Calculated properties

Calculations on Hf3Fe2In3 (space group P-62m, No. 189) with DFT-r2SCAN yield a Hf-5d N(EF) per eV per Hf atom of 0.43, a Fe-3d N(EF) per eV per Fe atom of 0.57, an In-5s N(EF) per eV per In atom of 0.024 and an In-5p N(EF) per eV per In atom of 0.17.
With DFT-r2SCAN, we obtain for BaAu3Sn4 (space group P4/mmm, No. 123) an abs. cross section per particle volume (small sphere in water, 400–700 nm) of 16 μm²/μm³ and an abs. cross section per particle volume (small sphere in water, 700–1350 nm) of 4.0 μm²/μm³.
With DFT-r2SCAN, we obtain for LiCa2Al (space group Fm-3m, No. 225) a bare Drude plasma energy of 2.76 eV, an energy of the lowest-lying plasmon of 9.70 eV, a solar absorptance αs (opaque) of 45 %, a light transmittance τv of a 10 nm layer of 39 % and a mean imaginary part of the interband dielectric function from 800 to 2500 nm of 32.
Calculations on Y6Sb2AsSe3 (space group C2/m, No. 12) with r²SCAN+rVV10 yield a Re εr at 633 nm wavelength of 4.7 and an imaginary relative permittivity (2nk) at 633 nm of 3.6.
With DFT-r2SCAN, we obtain for Mg3RuRh2Sn3 (space group P-62m, No. 189) a R at λ = 450 nm of 36 %, a R at λ = 550 nm of 54 %, a R at λ = 633 nm of 54 % and a R at λ = 650 nm of 54 %.
With r²SCAN shifted to the HSE06 gap, we obtain for KLiPaS3 (space group Cmcm, No. 63) a theoretical absorption onset energy minus bandgap of 0.05 eV, a direct absorption onset at α = 10 μm⁻¹ of 4.95 eV, a direct optical absorption coefficient α at λ = 589 nm of 0.00 per μm and an ideal solar conversion efficiency of a 0.5 micron thick PV cell without phonon-assisted absorption of 10.4 %.
Calculations on TlPb2SbO6 (space group C2/c, No. 15) with DFT-r2SCAN yield a principal component of the electric field gradient at the thallium site of 10.8 ×10²¹ V/m², an asymmetry parameter η of the Tl EFG tensor of 0.59, a principal component of the electric field gradient at the lead site of -14.4 ×10²¹ V/m², an asymmetry parameter η of the Pb EFG tensor of 0.38, a principal component of the electric field gradient at the antimony site of -6.05 ×10²¹ V/m² and an asymmetry parameter η of the Sb EFG tensor of 0.80.
Experiment gives BiFeO3 (rhombohedral perovskite, R3c) a refractive index of 2.6 (at 445 nm, 298 K, approximate peak value, sol-gel film on Si, trace Bi2Fe4O9, spectroscopic ellipsometry). Experiment gives BiFeO3 (R3c) a size of the birefringence of 0.34 (at 550 nm, optically negative, 297 K, retardation measured on an oblique cut). With r²SCAN+U shifted to the HSE06 gap, we obtain for BFO (BiFeO3) (space group R-3c, No. 167) a long-wavelength index of refraction of 2.67, an electronic dielectric constant of 7.13, a RI at 589 nm of 2.87, a birefringence in the long-wavelength limit of 0.048, a birefringence (λ = 589 nm) of 0.038 and a direct absorption onset at α = 1 μm⁻¹ of 2.79 eV.